formula	space group	system	measured	method	remark	result
YLa	R3m	at 4 GPa	-	DFT (LDA)	-	electronic DOS in a window of about ±0.2 eV centered on the Fermi energy 1.274 states/eV per atom; enthalpy with the P-6m2 phase taken as zero -54.07 meV atom⁻¹
Ti2CaPbO6	P4/mmm	at 3 GPa	-	DFT-PBE	-	computed min. direct gap 2.094 eV
NbMoN2	P-3m1	-	-	PET-MAD-S 1.6 (machine-learned potential)	without LO-TO splitting	highest optical phonon frequency at Γ 560 cm⁻¹
ZrVSe4	-	two-dimensional (2D) nanosheet, +2.4% biaxial strain in its plane	-	DFT-PBEsol	-	total magnetic moment per atom 0.2 μB/atom
NbTaV2S8	C2/m	-	-	DFT (LDA)	-	mean distance between the sulfur site and the 3 closest atoms 2.361 Å
Zn2MgO3	P3m1	-	Zn2MgO3 (alloy, P63mc): band gap 3.99 eV (film, optical transmission)	PBE0@PBE	-	computed min. direct gap 3.618 eV
AlB2N3	Cmcm	at 4 GPa	-	rev-vdW-DF2	-	volume 10 Å³ per atom
ZrWS2Te2	P-6m2	-	-	r2SCAN+rVV10	-	heat of formation -0.7 eV atom⁻¹
h-BN	P63/mmc	-4.5% biaxial strain in the (0001) plane, other dimensions held	BN (hexagonal (layered), P63/mmc): smallest direct gap 6.42 eV (film, 300 K, photocurrent excitation spectroscopy)	HSE06@PBE	-	computed min. direct gap 5.293 eV
GdB12	Fm-3m	-1% uniaxial strain along [110]	unstrained GdB12 (cubic, Fm-3m): density 4.475 g/cm³ (theoretical density)	DFT-PBEsol	-	crystallographic density D_x 4.599 g cm⁻³; mean nearest-neighbor separation 1.794 Å; shortest B–X distance (X in the first shell) 1.703 Å; longest center-to-vertex distance in the B coordination polyhedron 1.782 Å; avg. transverse strain ε_T 0.139 %
Mo3Ru4	R-3m	-	-	DFT-PBE	-	computed E_gap 0.0 eV
W2CsS6	Fd-3m	-	-	DFT-PBE	-	electronic DOS in a window of about ±0.4 eV centered on the Fermi energy 0.477 states/eV per atom
YLuSi2O7	C2/m	-0.5% biaxial strain in the (100) plane	-	DFT-PBEsol	-	hole effective mass (harmonic mean over directions) 2.764 m0; total energy per atom referenced to zero strain 0.513 meV atom⁻¹; direction-averaged in-plane stress σ_ip (positive for tension) -1.129 GPa
TaPbO3	Pm-3m	at 20 GPa	-	DFT-PBE	-	volume 12 Å³ per atom
FeLaSi	P4/nmm	+1% uniaxial strain along [110], other dimensions held	-	DFT-PBEsol	-	electronic DOS in a window of about ±0.2 eV centered on the Fermi energy 0.887 states/eV per atom; total energy per atom referenced to zero strain 1.268 meV atom⁻¹; axial stress under uniaxial loading (tensile positive) 2.125 GPa
TiSn3Se8	P2/m	+2.25% biaxial strain in the (100) plane, other dimensions held	-	r2SCAN+D3(BJ)	-	mean nearest-neighbor separation 2.660 Å; shortest Sn–X distance (X in the first shell) 2.711 Å; longest center-to-vertex distance in the Sn coordination polyhedron 2.738 Å
rock salt lead selenide	-	-	volume 28.67 Å³/atom (298 K, diffraction)	DFT-PBE	-	volume 30 Å³ per atom
titanium orthosilicate	C2	+3% uniaxial strain along [001]	-	MACE-MPA-0 (machine-learned potential)	-	total energy per atom referenced to zero strain 4.234 meV atom⁻¹; axial stress under uniaxial loading (tensile positive) 1.727 GPa
NbBiSe4	Cmmm	-	-	DFT (r2SCAN)	-	electronic DOS g(E_F) 0.201 states/eV per atom
SrCaHf2O6	Fm-3m	-	-	DFT (r2SCAN)	-	volume 14 Å³ per atom
PdPt7GeSi7	Pm	-	-	DFT (LDA)	doubtful: it includes the strain energy of another functional's geometry	heat of formation -0.7 eV atom⁻¹
ordered Cd0.5Hg0.5Se	P-4m2	-	-	DFT (r2SCAN)	doubtful: the gap is so narrow that the bands may be crossed or inverted	computed min. direct gap 0.134 eV
VZrC2	P4/mmm	-	-	DFT-PBEsol	-	bulk modulus B 258 GPa
MnP-type NiSi	Pnma	-	formation enthalpy -86.3 kJ/mol	DFT-PBEsol	-	heat of formation -0.6 eV atom⁻¹